DFT results

## Cr₂Sb₃Nb₃O₁₄ (R3̄m, no. 166)
PBE+U results
cell parameter a: 7.051 angstrom
lattice parameter c: 18.44 angstrom

## NaAgO (F4̄3m, no. 216), +2% biaxial strain in the (001) plane, other dimensions held
PBEsol results
E_strain: 5.423 meV per atom
mean biaxial stress (tension positive): 3.102 GPa

## MoWCrN3 (P3m1)
r²SCAN results
remark: doubtful: the cells may be in different spin or electronic states, so their differences needn't come from the stated change
average volume per atom: 9.6 A^3/atom

## NaAlTe₂ (I4/mcm, no. 140)
LDA results
effective mass of electrons: 0.28 m_e

## rutile NbO₂ (P4₂/mnm, no. 136)
PBE results
average volume per atom: 11.9 A^3/atom
measured: NbO2 (I41/a): volume 11.72 Å³/atom (diffraction)

## PbSrNb₂O₆ (P4/mmm, no. 123), +1.2% biaxial strain in the (001) plane
PET-OMAD-S (machine-learned potential) results
E_strain: 4.376 meV per atom
mean biaxial stress (tension positive): 4.423 GPa

## Pt₂InP (Pmn2₁, no. 31)
PBEsol results
average volume per atom: 16.8 A^3/atom

## SnSi₃O₈ (Immm, no. 71)
PBE results
hole effective mass mh* harmonically averaged over directions: 1.411 m_e

## MgHgIn₄S₈ (F4̄3m, no. 216), +4.5% biaxial strain in the (110) plane, other dimensions held
r²SCAN results
average nearest-neighbour interatomic distance: 2.632 angstrom
minimum first-shell coordination distance d_min of Mg: 2.563 angstrom
longest Mg–X distance (X = first-shell neighbor): 2.634 angstrom

## TaRuCu₂ (P4/mmm, no. 123)
PET-OMat-S (machine-learned potential) results
min. optical phonon freq. at Γ (imag. as negative): 127.9 cm⁻¹

## TiMo (Cmmm, no. 65)
PBE results
mean density of states in a window of roughly ±0.2 eV centred on EF: 1.194 states/eV per atom
energy relative to the Cmme phase: -66.39 meV per atom

## ScBiAl₂O₆ (P4/mmm, no. 123), on the lattice of LuBiAl2O6
r²SCAN results
effective mass of electrons: 0.64 m_e

## CoMnTe₂ (P3̄m1, no. 164)
PBEsol results
average volume per atom: 18.4 A^3/atom

## MoB₂ (P6₃/mmc, no. 194)
PET-OMAD-S (machine-learned potential) results
compression modulus: 291 GPa
measured: MoB2 (R-3m): bulk modulus 314 GPa (powder, synchrotron XRD in diamond anvil cell to 24.1 GPa)

## wurtzite InN (P63mc)
PBEsol0 results
calculated band gap: 1.14 eV
measured: band gap 0.7 eV (wurtzite, 298 K, approximate)

## InGaS₃ (R3c, no. 161)
MACE-MPA-0 (machine-learned potential) results
ΔHf: -0.49 eV atom⁻¹